| compound | space group | system | functional | remark | result | measured |
|---|---|---|---|---|---|---|
| Mo₃VS₂Se₆ | Pm | +2.4% biaxial strain in the (001) plane, other dimensions held | r2SCAN+D3(BJ) | - | density of states N(E) averaged over approximately E_F ± 0.4 eV 0.302 states/eV per atom; ΔE vs. the undeformed cell 15.17 meV atom⁻¹; ⟨σ_∥⟩ (tension positive) 5.085 GPa | - |
| Ru3PtAl4 | R-3m | +1.5% biaxial strain in the (0001) plane | MVS | doubtful: the average over energy may be far from the value at the Fermi level itself, and can even change the other way | density of states N(E) averaged over approximately E_F ± 0.2 eV 0.330 states/eV per atom | - |
| K2LiRhF6 | Fm-3m | - | PBEsol | - | computed band gap E_g 1.9 eV | - |
| CsRbCd2SbAs | P1 | - | PBEsol | - | volume 32 Å³/atom | - |
| magnesium tin selenide Mg₂SnSe₄ | I-42m | - | BLYP+D3(BJ) | - | CBM effective mass 0.19 m_0 | - |
| Pb2HfZrO6 | Fm-3m | on the lattice of Pb2HfTiO6 | MS1 | - | harmonic average of the effective mass of holes over crystal directions 0.426 m_0 | - |
| sodium indium iodide NaIn₄I₅ | R-3m | +3.6% biaxial strain in the (0001) plane | PET-OMat-S (machine-learned potential) | - | ΔE vs. the undeformed cell 3.926 meV atom⁻¹; ⟨σ_∥⟩ (tension positive) 0.410 GPa | - |
| manganese hafnium molybdenum oxide Mn₂HfMoO₈ | Cmmm | - | PBEsol | - | magnetic moment 0.4 Bohr magnetons per atom | - |
| Nb3CrAl2Ge2 | P3m1 | - | PBEsol+SOC | not the ground state | magnetic moment 0.2 Bohr magnetons per atom | - |
| CoMn | P4/mmm | - | LDA | - | density of states N(E) averaged over approximately E_F ± 0.4 eV 1.357 states/eV per atom; largest on-site spin moment 0.893 μ_B | - |
| NbW3C4 | Fmm2 | - | PBEsol | - | volume 11 Å³/atom | - |
| silicon(IV) oxide (SiO₂) | C2/m | - | PBEsol | - | volume 8 Å³/atom | SiO2 (P3221): volume 12.58 Å³/atom (298 K, diffraction) |
| Nb₄Fe₂NiPtSn₄ | I-4 | - | SCAN0 | - | computed lowest direct band-gap energy E_dir 2.239 eV | - |
| TiCo4Si3 | I4/mmm | at 9 GPa | PBEsol | - | magnetic moment 0.2 Bohr magnetons per atom | - |
| K₅AgO₂Te | P4/mmm | - | r2SCAN | - | compression modulus 24 GPa | - |
| Y-Pd-Mg compound Y₃PdMg₂ | P4/mmm | - | MS-PBEl | - | density of states N(E) averaged over approximately E_F ± 0.2 eV 0.850 states/eV per atom | - |
| barium yttrium carbide Ba₅YC₆ | C2/m | at 2 GPa | PBEsol | - | volume 21 Å³/atom | - |
| Al₄P₃Bi | I-42m | - | r2SCAN | - | formation energy per atom -0.5 eV/atom | - |
| Os2Co3Ge | P-3m1 | - | SCAN | - | computed band gap E_g 0.0 eV | - |
| AgGaGeSe4 | I-4 | - | PBEsol | without LO-TO splitting | highest Γ-point phonon frequency 277 cm-1 | - |
| lutetium oxide Lu₃O | P6₃/mcm | - | HSE06 | - | lowest q = 0 optical phonon frequency ν_opt (minus sign if imaginary) 81.58 cm-1 | - |
| C₆HCl₂N₃O₆ | C2 | - | r2SCAN+rVV10 | - | formation energy per atom -0.1 eV/atom | - |
| C₂₀Cl₁₄N₄ | P-1 | at 3 GPa | LDA | - | CBM effective mass 1.30 m_0 | - |
| In₄AsPSb₂ | I-4 | +2.25% shear strain between [001] and [110] | PBEsol | - | ΔE vs. the undeformed cell 1.515 meV atom⁻¹; τ 0.719 GPa | - |
| Hf-Pd compound Hf₅Pd | Cmmm | +1% uniaxial strain along [100] | PBEsol | - | volume 20 Å³/atom | - |
| xenon (Xe) | P6₃/mmc | - | r2SCAN+D3(BJ) | - | CBM effective mass 0.40 m_0 | - |
| Rb2NbBr4I2 | I4/mmm | - | SOGGA | - | computed band gap E_g 0.0 eV | - |
| yttrium platinum borocarbide (YPt₂B₂C) | I4/mmm | -1% uniaxial strain along [001] | HSE06 | - | density of states N(E) averaged over approximately E_F ± 0.2 eV 0.279 states/eV per atom; ΔE vs. the undeformed cell 1.348 meV atom⁻¹; axial stress under uniaxial loading (tensile positive) -3.528 GPa | - |
| CV₂ | P-3m1 | +2% biaxial strain in the (11-20) plane, other dimensions held | LDA | - | density of states N(E) averaged over approximately E_F ± 0.2 eV 0.571 states/eV per atom; mean Fermi speed 1.994 10⁵ m/s; ΔE vs. the undeformed cell 14.62 meV atom⁻¹; ⟨σ_∥⟩ (tension positive) 10.83 GPa | - |
| C₁₄H₈Se₂ | Pbca | at 2 GPa | LDA | - | CBM effective mass 1.89 m_0 | - |
| Hf-Ru-Cu compound HfRu₂Cu | P4/mmm | - | rSCAN | - | computed band gap E_g 0.0 eV | - |
| MoIrCo3Ni3 | P-4m2 | - | LDA | - | density of states N(E) averaged over approximately E_F ± 0.2 eV 1.368 states/eV per atom; spin polarization around the Fermi energy -13.29 %; largest on-site spin moment 0.611 μ_B | - |